DFT results

crystal & symmetry & case & experiment & method & remark & result \\
\hline
wurtzite AlN with Ca on 8.33% of the cation sites and Ti on 8.33% of the cation sites & - & (0001) film at +3% biaxial strain, one quasi-random Al40Ca4Ti4N48 cell & - & LDA & not checked against measurements & lattice constant a 3.257 angstrom; unit-cell parameter c 4.830 angstrom \\
polar o-ZrO$_2$ with 12.5% of the cations replaced by Te & - & fully relaxed, single Zr$_{28}$Te$_4$O$_{64}$ SQS & - & PBEsol & not checked against measurements & lattice constant a 5.308 angstrom; b-axis lattice constant 5.081 angstrom; unit-cell parameter c 5.085 angstrom \\
AlN with 41.7% cation-site Sc doping in the layered-hexagonal (h-BN-type) phase, layers held planar & - & in-plane cell vectors of the wurtzite phase's (0001) plane scaled by -3% biaxial strain, one special quasi-random Al$_{28}$Sc$_{20}$N$_{48}$ cell & - & r2SCAN+rVV10 & not checked against measurements & lattice constant a 3.209 angstrom; unit-cell parameter c 4.633 angstrom \\
a (110) superlattice of rock-salt MgO and BeO & - & 3 and 1 cation planes in turn, stress-free, space group Pm, pseudocubic axes a ≤ b & - & r2SCAN+rVV10 & not checked against measurements & a 4.117 angstrom; b-axis length 4.117 angstrom; c-axis length 4.243 angstrom; V/f.u. 17.96 Å3; maximum lattice angle deviation from 90° 1.6 degrees \\
Ca+Ti co-substituted rocksalt GaN (cation-site fractions: 8.33% Ca, 8.33% Ti) & - & fully relaxed, single Ga$_{40}$Ca$_4$Ti$_4$N$_{48}$ SQS & - & LDA & not checked against measurements & lattice constant a 4.245 angstrom \\
AlN with 50% cation-site Lu doping in the layered-hexagonal (h-BN-type) phase, layers held planar & - & fully relaxed, single Al$_{24}$Lu$_{24}$N$_{48}$ SQS & - & PBEsol & not checked against measurements & lattice constant a 3.584 angstrom; unit-cell parameter c 4.530 angstrom \\
Al$_{0.67}$Sc$_{0.33}$N with 8.33% cation-site La doping in the layered-hexagonal (h-BN-type) phase, layers held planar & - & in-plane cell vectors of the wurtzite phase's (0001) plane scaled by +1% biaxial strain, one special quasi-random Al$_{28}$Sc$_{16}$La$_4$N$_{48}$ cell & - & r2SCAN+rVV10 & not checked against measurements & lattice constant a 3.363 angstrom; unit-cell parameter c 4.638 angstrom \\
layered hexagonal (held flat) GaN with Sr on 8.33% of the cation sites and Ti on 8.33% of the cation sites & - & stress-free, one quasi-random Ga40Sr4Ti4N48 cell & - & PBEsol & not checked against measurements & lattice constant a 3.406 angstrom; unit-cell parameter c 4.676 angstrom \\
Cu3Au-type PdCu$_3$ & - & - & a = 3.7 Å (L1_2 (AuCu3 type), composition approximate) & PBEsol & - & a 3.6542 angstrom \\
wz-AlN:Ca,V with 33.3% Ca and 16.7% V as percentages of all cation sites & - & fully relaxed, single Al$_{24}$Ca$_{16}$V$_8$N$_{48}$ SQS & - & PBEsol & not checked against measurements & lattice constant a 3.325 angstrom; unit-cell parameter c 5.318 angstrom \\
rutile TiO2 with 1 Sn for Ti in 8 formula units & - & stress-free, space group C2/m, the ideal rutile cell's axes a ≤ b & - & r2SCAN+rVV10 & not checked against measurements & a 4.610 angstrom; b-axis length 4.610 angstrom; c-axis length 2.983 angstrom; V/f.u. 31.69 Å3; maximum lattice angle deviation from 90° 0.1 degrees \\
tetragonal CaZn$_2$Si$_2$ & I4/mmm, No. 139 & - & a = 4.17, c = 10.58 Å & r²SCAN & - & a 4.202 angstrom; c-axis length 10.128 angstrom \\
polar o-HfO$_2$ with 3.12% of the cations replaced by Ca and 1.56% of the O sites left vacant as compensation & - & fully relaxed, single Hf$_{31}$CaO$_{63}$ SQS & - & r²SCAN & not checked against measurements & lattice constant a 5.251 angstrom; b-axis lattice constant 5.034 angstrom; unit-cell parameter c 5.079 angstrom \\
perovskite SrTiO3 with 1 Zn for Sr in 4 formula units & - & stress-free, space group Pm, pseudocubic axes a ≤ b ≤ c & - & r2SCAN+rVV10 & not checked against measurements & a 3.815 angstrom; b-axis length 3.849 angstrom; c-axis length 3.987 angstrom; V/f.u. 58.52 Å3; mean octahedron–anion–octahedron bond angle 157.3 degrees; maximum lattice angle deviation from 90° 1.7 degrees \\
ZrO$_2$ in the polar orthorhombic (Pca2₁) phase with anion-site N (3.12%) and compensating vacancies on 1.56% of the O sites & - & film orientation: (001), biaxial strain: +2%, cell: Zr$_{32}$O$_{61}$N$_2$ & - & r²SCAN & not checked against measurements & lattice constant a 5.387 angstrom; b-axis lattice constant 5.176 angstrom; unit-cell parameter c 5.059 angstrom \\
RP-phase Sr$_2$TiO$_4$ & - & (001) film at +3% biaxial strain, space group Fmm2, the ideal Ruddlesden-Popper cell's axes a ≤ b & - & r2SCAN+rVV10 & not checked against measurements; functionals give different space groups & a 3.992 angstrom; b-axis length 3.992 angstrom; c-axis length 12.314 angstrom; V/f.u. 98.13 Å3; mean octahedron–anion–octahedron bond angle 177.1 degrees \\
wz-AlN:Mg,Ta with 25% Mg and 12.5% Ta as percentages of all cation sites & - & film orientation (0001), -2% biaxial strain, Al$_{30}$Mg$_{12}$Ta$_6$N$_{48}$ simulation cell, one quasi-random structure & - & r2SCAN+rVV10 & not checked against measurements & lattice constant a 3.153 angstrom; unit-cell parameter c 5.140 angstrom \\
orthorhombic LaSn & Cmcm, No. 63 & cell edges c, a, b in order of increasing length & a = 4.763, b = 11.911, c = 4.409 Å (single crystal, single-crystal X-ray diffraction, on the paper's own axes) & PBEsol & - & a 4.768 angstrom; cell length b 11.836 angstrom; c-axis length 4.388 angstrom \\
polar orthorhombic (Pca21) Hf0.5Zr0.5O2 with Cr on 18.8% of the cation sites and compensating vacancies on 4.69% of the O sites & - & stress-free, one quasi-random Hf13Zr13Cr6O61 cell & - & r²SCAN & not checked against measurements & lattice constant a 5.210 angstrom; b-axis lattice constant 5.034 angstrom; unit-cell parameter c 5.061 angstrom \\
NaCl-type Al$_{0.67}$Sc$_{0.33}$N with B substituting 12.5% of the cations & - & fully relaxed, single Al$_{26}$Sc$_{16}$B$_6$N$_{48}$ SQS & - & r²SCAN & not checked against measurements & lattice constant a 4.238 angstrom \\
Zn+Si co-substituted rocksalt GaN (cation-site fractions: 25% Zn, 25% Si) & - & fully relaxed, single Ga$_{24}$Zn$_{12}$Si$_{12}$N$_{48}$ SQS & - & LDA & not checked against measurements & lattice constant a 4.146 angstrom \\
Zn/Nb co-doped zinc-blende GaN (33.3% Zn and 16.7% Nb, as fractions of cation sites) & - & fully relaxed, single Ga$_{24}$Zn$_{16}$Nb$_8$N$_{48}$ SQS & - & r²SCAN & not checked against measurements & lattice constant a 4.590 angstrom \\
perovskite SrTiO3 with 1 La for Sr and 1 Sc for Ti in 8 formula units & - & one quasi-random cell, stress-free, space group R3, pseudocubic axes a ≤ b ≤ c & - & LDA & not checked against measurements; its symmetry isn't settled & a 3.874 angstrom; b-axis length 3.874 angstrom; c-axis length 3.874 angstrom; V/f.u. 58.15 Å3; mean octahedron–anion–octahedron bond angle 166.3 degrees; maximum lattice angle deviation from 90° 0.2 degrees \\
Al,Sc-codoped polar orthorhombic (Pca2_1) HfO$_2$ with Al on 3.12% and Sc on 3.12% of the cation sites and compensating vacancies on 1.56% of the O sites & - & fully relaxed, single Hf$_{30}$AlScO$_{63}$ SQS & - & PBEsol & not checked against measurements & lattice constant a 5.224 angstrom; b-axis lattice constant 5.012 angstrom; unit-cell parameter c 5.032 angstrom \\
CrB-type strontium monosilicide & Cmcm, No. 63 & cell edges c, a, b in order of increasing length & a = 4.83, b = 11.33, c = 4.04 Å (diffraction, on the paper's own axes) & RPBE & - & a 4.867 angstrom; cell length b 11.520 angstrom; c-axis length 4.088 angstrom \\
Mo & Im-3m & - & a = 3.147 Å (bcc, high-purity compact metal) & PBEsol & - & a 3.1298 angstrom \\
(Ca, Si) co-doped layered hexagonal AlN with 8.33% Ca and 8.33% Si on the cation sites, layers held flat & - & in-plane cell vectors of the wurtzite phase's (0001) plane scaled by 0% biaxial strain, one special quasi-random Al$_{40}$Ca$_4$Si$_4$N$_{48}$ cell & - & LDA & not checked against measurements & lattice constant a 3.124 angstrom; unit-cell parameter c 4.412 angstrom \\
tetragonal LuNi$_2$Si$_2$ & I4/mmm, No. 139 & - & - & PBEsol & - & a 3.8623 angstrom; c-axis length 9.4361 angstrom \\
wz-AlN:Zn,Zr with 16.7% Zn and 16.7% Zr as percentages of all cation sites & - & fully relaxed, single Al$_{32}$Zn$_8$Zr$_8$N$_{48}$ SQS & - & HSE06 & not checked against measurements & lattice constant a 3.225 angstrom; unit-cell parameter c 5.056 angstrom \\
cation-deficient wurtzite ZnO with 4.17% of cation sites vacant to compensate Ge on 4.17% of cation sites & - & fully relaxed, single Zn$_{44}$Ge$_2$O$_{48}$ SQS & - & r2SCAN+rVV10 & not checked against measurements & lattice constant a 3.225 angstrom; unit-cell parameter c 5.186 angstrom \\
cubic zinc-blende AlN with 8.33% of the cations substituted by Sc & - & fully relaxed, single Al$_{44}$Sc$_4$N$_{48}$ SQS & - & r²SCAN & - & lattice constant a 4.412 angstrom \\
B-alloyed layered hexagonal AlN (buckling fixed at zero) with an overall B cation fraction of 25% and doped and undoped layers alternating along the c axis & - & unstrained Al$_{36}$B$_{12}$N$_{48}$ supercell & - & r2SCAN+rVV10 & not checked against measurements & lattice constant a 3.254 angstrom; unit-cell parameter c 4.026 angstrom \\